r²SCAN+D3(BJ) run on trigonal CaSnF6 [P312] finished: volume = 15.0 Å³/atom
LDA run on monoclinic MgCdHg2Se4 [Cm] finished: volume = 27.4 Å³/atom
PET-OMAD-S (machine-learned potential) run on monoclinic Be2Si2P3Sb [C2] finished: volume = 18.1 Å³/atom
non-SCC DFTB (tight binding) run on SiO2 [Ibam], -2.4% biaxial strain in the (010) plane finished: volume = 12.5 Å³/atom; vs experimental value: unstrained SiO2 (P3121): volume = 12.62 Å³/atom (diffraction)
rVV10 run on NbPt2S5Se [P3m1] finished: volume = 20.1 Å³/atom
r²SCAN+rVV10 run on tetragonal Cs4In4PoTe3 [I4mm] finished: volume = 42.6 Å³/atom
PET-OMat-S (machine-learned potential) run on tetragonal GaAl4N2P3 [I-4m2], (001) plane strained biaxially by -1.2% finished: volume = 15.9 Å³/atom
LDA run on rhombohedral AsSb3STe5 [R3m] finished: volume = 28.3 Å³/atom
r²SCAN+D3(BJ) run on trigonal Sn3S2Se4 [P3m1], under uniaxial strain of -1% in the [0001] direction finished: volume = 25.0 Å³/atom
r2SCAN run on monoclinic Ra2BaSr3Se6 [Cm] finished: volume = 34.8 Å³/atom
rVV10 run on monoclinic Au4H4SeS3 [Cm] finished: volume = 19.3 Å³/atom
r2SCAN run on orthorhombic Ta7Mo [Cmmm] finished: volume = 17.7 Å³/atom
r2SCAN run on tetragonal SrHfPtAs2 [I-4m2] finished: volume = 22.8 Å³/atom
r2SCAN run on monoclinic ScInAl2N4 [P2/m], external pressure of 4 GPa finished: volume = 10.0 Å³/atom
GAM run on tetragonal MoCo2B2 [I4/mmm] finished: volume = 9.0 Å³/atom
HSE06 run on Ti2RhN [R-3m] finished: volume = 12.1 Å³/atom